{"formula": "wurtz-kesterite Li2CoSnS4", "xc": "r²SCAN", "maximum spin magnetic moment on a single atom [Bohr magnetons]": 2.418}
{"formula": "AgZnInSe3", "sg": "Cm", "case": "Cd dopant on an In site, 1/6 substitution", "xc": "r²SCAN", "a [Å]": 13.95, "cell parameter along the b axis [Å]": 4.114, "lattice constant c [Å]": 6.055, "mean dopant-site bond length (CN = 4) [Å]": 2.637, "ΔV/V (per-atom volumes) [%]": -0.288}
{"formula": "BeZnGe2As4", "sg": "I-42m", "xc": "optPBE-vdW", "remark": "doubtful: it includes the strain energy of another functional's geometry", "formation energy [eV/atom]": -0.15}
{"formula": "Cs2PtF4Cl2", "sg": "I4/mmm", "case": "(100) facet, 13.9 Å thick layer", "xc": "HSE12", "theoretical direct gap Eg,dir [eV]": 4.170}
{"formula": "Pt2Al3", "sg": "P-3m1", "xc": "HSE", "density of states within about 0.4 eV of the Fermi energy [states/eV per atom]": 0.154}
{"formula": "Zr3S5Te", "sg": "P31m", "xc": "LDA", "hole effective mass mh* harmonically averaged over directions [m_e]": 0.354}
{"formula": "La6P5S", "sg": "C2/m", "case": "neutral La vacancy (site 2 of 2), supercell size: 36 atoms, reference: pure elements", "xc": "PET-MAD-S 1.6 (machine-learned potential)", "E_form [eV]": 5.44}
{"formula": "CoPS", "sg": "Pca21", "xc": "HSE", "theoretical largest gap near EF [eV]": 2.089, "theoretical HOMO-LUMO energy gap ΔEHL [eV]": 2.089, "experimental value": "CoPS (pyrite-type derivative, tetragonal): band gap 0.4 eV (298 K)"}
{"formula": "W2VSnS8", "sg": "Imm2", "xc": "PBEsol+DMFT", "maximum PM-phase persistent d-shell moment [Bohr magnetons]": 0.962, "maximum instantaneous local moment of a d shell [Bohr magnetons]": 1.942}
{"formula": "Hf2Zr4Nb2CN7", "sg": "C2/m", "case": "mid pair", "xc": "r²SCAN", "shortest C–C distance [Å]": 4.514}
{"formula": "Ga7AlN5As3", "sg": "P1", "case": "P dopant on a N site (site 3 of 5), 1/10 substitution", "xc": "GAM", "remark": "doubtful: it includes the strain energy of another functional's geometry", "substitutional energy [eV]": -0.44}
{"formula": "CoSe", "case": "As dopant on a Se site in a sheet, 1/18 substitution", "xc": "GGA-PBEsol", "work function Φ [eV]": 4.43}
{"formula": "Pb4Sn2Te3Se3", "sg": "C2/m", "xc": "HSE", "theoretical band gap [eV]": 0.46}
{"formula": "Ti4AlC3", "sg": "P63/mmc", "case": "Hf dopant on a Ti site (3-fold site), with 12.5% hafnium", "xc": "GGA-PBEsol", "density of states within about 0.4 eV of the Fermi energy [states/eV per atom]": 0.278}
{"formula": "Heusler ScCu2Ga", "sg": "Fm-3m", "case": "Lu dopant on a Sc site, 1/8 substitution", "xc": "GGA-PBEsol", "substitutional energy [eV]": 0.27}
{"formula": "CaIn2O4", "sg": "Cmcm", "case": "neutral O vacancy (next to 2 Ca and 3 In), 28-atom cell, from the pure elements", "xc": "GGA-PBEsol", "E_form [eV]": 4.34}
{"formula": "Ti3Rh4Au", "sg": "R-3m", "case": "(10-10) facet, 3.8 Å thick layer", "xc": "GGA-PBEsol", "density of states within about 0.2 eV of the Fermi energy [states/eV per atom]": 0.786}
{"formula": "ScMnGe", "sg": "P4/nmm", "xc": "r²SCAN", "total magnetic moment per atom [μ_B/atom]": 1.25}
{"formula": "Sr3SbBr3", "sg": "Pm-3m", "case": "Bi dopant on a Sb site, 1/4 substitution", "xc": "TASK", "theoretical largest gap near EF [eV]": 2.916, "theoretical HOMO-LUMO energy gap ΔEHL [eV]": 2.916}
{"formula": "Ta3W3Mo", "sg": "R3m", "case": "(11-20) facet, 11.3 Å thick layer", "xc": "GGA-PBEsol", "density of states within about 0.2 eV of the Fermi energy [states/eV per atom]": 0.722}
{"formula": "SrMg4La", "sg": "F-43m", "case": "Zn substituting for Mg, 1 in 16", "xc": "HSEsol", "density of states within about 0.4 eV of the Fermi energy [states/eV per atom]": 0.637}
{"formula": "CaRhGa3", "sg": "I4mm", "case": "(100) surface, 10.5 Å film", "xc": "GGA-PBEsol", "surface energy σ [J m⁻²]": 1.09}
{"formula": "Rb3Mn2Br7", "sg": "I4/mmm", "xc": "HSE", "remark": "not the ground state", "formation energy [eV/atom]": -1.65}
{"formula": "MnCo", "sg": "P-3m1", "xc": "PET-OMat-S (machine-learned potential)", "formation energy [eV/atom]": 0.02}
{"formula": "AsP", "sg": "P3m1", "case": "sheet, 1-layer-thick film", "xc": "HSE06+D3(BJ)", "remark": "doubtful", "ionization potential (IP) [eV]": 6.56}
{"formula": "Au4InSi", "sg": "P-1", "case": "(100) surface, 4.5 Å film", "xc": "r²SCAN", "work function Φ [eV]": 4.60}
{"formula": "WRh", "case": "(110) film, about 8 Å thick ({100} on the underlying cubic axes)", "xc": "rMGGAC", "density of states within about 0.2 eV of the Fermi energy [states/eV per atom]": 0.957}
{"formula": "BaMgBiF", "sg": "P4/nmm", "case": "(100) surface, 7.0 Å film", "xc": "PBEsol+D3", "remark": "doubtful: it includes the strain energy of another functional's geometry", "surface energy σ [J m⁻²]": 0.86}
{"formula": "BaMg2Ag4Zn", "sg": "R-3m", "case": "(11-20) facet, 11.5 Å thick layer", "xc": "optB88-vdW", "work function Φ [eV]": 3.03}
{"formula": "Cu2ZnSnS4", "sg": "Pmc21", "xc": "r2SCAN-L", "remark": "doubtful: it includes the strain energy of another functional's geometry", "formation energy [eV/atom]": -0.51, "experimental value": "Cu2ZnSnS4 (I-4): formation enthalpy -467.6 kJ/mol, or -0.6058 eV/atom"}
{"formula": "Si2Te3", "case": "sheet", "xc": "TASK", "theoretical largest gap near EF [eV]": 0.751, "theoretical HOMO-LUMO energy gap ΔEHL [eV]": 0.000}
{"formula": "BaIrP", "sg": "P213", "case": "neutral Ir vacancy, periodic cell with 48 atoms", "xc": "HSE", "density of states within about 0.4 eV of the Fermi energy [states/eV per atom]": 0.252}